First-principles data

formula	symmetry	case	theory	remark	result	experimental value
Ta2SiGe	Pmm2	-	DFT (PBE)	-	calculated energy band gap 0.0 eV	-
VSSe	-	sheet, two layers, parallel, Se over S	DFT-LDA	-	magnetic moment 0.0 Bohr magnetons per atom	-
SrCo2As2	I4/mmm	-	PW91	-	magnetic moment 0.2 Bohr magnetons per atom	-
MgCdZn2S4	P3m1	1/1 SL	mBJ	-	electron effective mass m* 0.29 m_e	-
CsSnCl2Br perovskite	P4/mmm	-	DFT (PBEsol)	doubtful: the gap is so narrow that the bands may be inverted	electron effective mass m* 0.07 m_e	-
Ti2PdPtGeSi	P-4m2	2/2 SL	DFT-LDA	doubtful	electron effective mass m* 0.52 m_e	-
CsRbSn2Br6	P4/mmm	2 + 2 superlattice	PBE+D3(BJ)	-	average volume per atom 39 Å³ per atom	-
CuRuRhNiAl4	Pm	2/2 SL	SCAN	doubtful: it includes the strain energy of another functional's geometry	heat of formation -0.8 eV per atom	-
HfTiNbN3	P3m1	-	AM05	-	heat of formation -1.8 eV per atom	-
MoS2	-	sheet, two layers, turned 180°, S over S	PBE+D3(BJ)	-	electron affinity (EA) 4.2 eV	-
Co2Cu2AlGaAs2	P2_1	2/2 SL	DFT (PBE)	-	average distance d_avg from Ga to the 8 nearest atoms 2.655 angstrom; average distance d_avg from Al to the 8 nearest atoms 2.618 angstrom	-
WMoCo6	P-6m2	-	DFT (PBE)	-	heat of formation -0.1 eV per atom	-
Ba3SrBiSb	Imm2	1/1 SL	WC	-	density of states within about 0.4 eV of the Fermi energy 0.533 states/eV per atom	-
HfZrV2Re2	Pmma	2/2 SL	BLYP	-	average volume per atom 17 Å³ per atom	-
Ti2MoWSe8	P-6m2	1/1 SL	rev-vdW-DF2	-	heat of formation -0.8 eV per atom	-
PbI2	-	sheet, two layers, parallel, I over a deeper I	HSE03	-	valence band maximum below the vacuum level 6.7 eV	-
AgLi2Bi	Fm-3m	-	PET-MAD-S 1.6 (machine-learned potential)	doubtful: the cell's symmetry or starting geometry may have kept it from a lower structure	average volume per atom 19 Å³ per atom	AgLi2Bi (F-43m): volume = 19.10 Å³/atom (diffraction)
LiNbNCl	P-6m2	-	PET-MAD-S 1.6 (machine-learned potential)	-	average volume per atom 13 Å³ per atom	-
Zn2SeS	Pmn2_1	-	SevenNet-l3i5 (machine-learned potential)	-	heat of formation -0.7 eV per atom	-
Pb3CdTe2Se2	P2_1/m	2/2 SL	DFT (PBEsol)	-	heat of formation -0.4 eV per atom	-
InGaTe2	-	isolated sheet, 180°-twisted bilayer, Te-on-In stacking	r2SCAN+D3(BJ)	doubtful	valence band maximum below the vacuum level 5.3 eV	-
Pd2Fe2CoPtNi2	Pmmm	2/2 SL	DFT (PBE)	-	heat of formation -0.1 eV per atom	-
Mn2Cu2Cd2AlIn	P4mm	2/2 SL	DFT-LDA	-	calculated energy band gap 0.0 eV	-
Ca2TeSe	P4/mmm	1 + 1 superlattice	DFT (PBE)	doubtful	electron effective mass m* 0.33 m_e	-